Calculated properties

At the r²SCAN level, IrCo2Pt2 [P4/n] shows a ρ of 17.17 g cm⁻³, a mean distance to the closest neighbouring atom of 2.568 angstrom, a unit-cell parameter a of 6.044 angstrom, a lattice parameter c of 7.415 angstrom and a Pt-site bond length averaged over the 12 nearest neighbours of 2.730 angstrom.
According to r²SCAN, NaLiCoS2 [Cm] has a ρ of 2.881 g cm⁻³, a mean distance to the closest neighbouring atom of 2.414 angstrom, a unit-cell parameter a of 6.758 angstrom, a b-axis lattice constant of 3.911 angstrom, a lattice parameter c of 6.673 angstrom and an interaxial angle β in the conventional cell of 90.07 deg.
According to PBEsol, CsLuZnF6 [P312] has a ρ of 4.609 g cm⁻³, a mean distance to the closest neighbouring atom of 2.164 angstrom, a unit-cell parameter a of 5.652 angstrom, a lattice parameter c of 6.345 angstrom and a Lu-site bond length averaged over the 6 nearest neighbours of 2.138 angstrom.
At the rVV10 level, C6H2Cl4 [P21/c] shows a ρ of 1.927 g cm⁻³, a mean distance to the closest neighbouring atom of 1.408 angstrom, a unit-cell parameter a of 4.765 angstrom, a b-axis lattice constant of 10.84 angstrom, a lattice parameter c of 7.506 angstrom and an interaxial angle β in the conventional cell of 106.3 deg. Experiment gives it a = 3.796, b = 10.518 Å (single crystal, 173 K, single-crystal X-ray diffraction, on the paper's own axes).